DFT results

With DFT-HSE06, we obtain for B2Li12O16P6 (P2_1, no. 4) a calculated band gap of 1.94 eV.
With r²SCAN+rVV10, we obtain for HgPt3S4 (P2_1/c, no. 14) a calculated smallest direct gap of 1.36 eV.
With DFT-r2SCAN, we obtain for La2NiSe2S2 (I4/mmm) a calculated band gap of 0.44 eV.
Calculations on CaF5Fe (C2/c, no. 15) with r²SCAN+U (remark: without LO-TO splitting) yield a highest-frequency Γ mode without LO–TO splitting of 600 1/cm.
Calculations on AuLuSi (F-43m, no. 216) (carriers: holes) with full matrix elements in PBEsol, on HSE06's bands yield a hole mobility calculated with full matrix elements of 1200 cm²/(V s).
With DFT-r2SCAN, we obtain for HfO3Ra (Pm-3m, no. 221) a static k value of 35.0.
Calculations on Co4Ga2Mn7VZn2 (P-42m, no. 111) with DFT-r2SCAN yield a compression modulus of 113 GPa.
With DFT-HSE06, we obtain for LiGaGe2N4 (I-42m) an enthalpy of formation of -0.39 eV atom⁻¹.
With DFT-r2SCAN, we obtain for AuInTe4Zn2 (Pmn2_1, no. 31) an average volume per atom of 30.9 Å³ per atom.
With a photodiode's simulation (drift-diffusion from r²SCAN and HSE06, with an input set by hand), we obtain for Ga2O5Pb (C2/c, no. 15) (wavelength: 355, thickness: 2000, diameter: 80, bias: 5, gap: HSE06, bands: semilocal, shift: 0.54) (remark: with an input set by hand) a photodiode 3 dB bandwidth of 3.91 GHz, a QE (λ = 355 nm) of 98 %, a bandwidth × quantum efficiency of 3.84 GHz and a saturation current density J_sat of 430.2 A/cm².
With DFT-r2SCAN, we obtain for Cu2La2O4Se2Y (I4/mmm, no. 139) an average volume per atom of 17.6 Å³ per atom.
With DFT-r2SCAN, we obtain for MgAl3GeN5 (P21) a high-frequency dielectric constant ε∞ of 4.37, a lowest optical phonon frequency ω_opt(Γ) of 121 1/cm and an ω_max(Γ) with LO–TO splitting of 886 1/cm.
With DFT-r2SCAN, we obtain for TlYO3 (P63cm) an average volume per atom of 14.9 Å³ per atom.
With DFT (LDA), we obtain for O3Sb2 (Iba2, no. 45) an average volume per atom of 15.3 Å³ per atom. Experimentally, O3Sb2 (Fd-3m) has a volume of 17.17 Å³/atom (diffraction).
Calculations on InLi3P2 (P4_2/nmc, no. 137) with DFT-HSE06 yield a calculated band gap of 1.77 eV. In experiments on InLi3P2 (I41/acd), the band gap is 1.99 eV (powder, UV-Vis reflectance).
Calculations on Ba2Ge3O8 (P-3, no. 147) with DFT-r2SCAN yield a compression modulus of 86 GPa.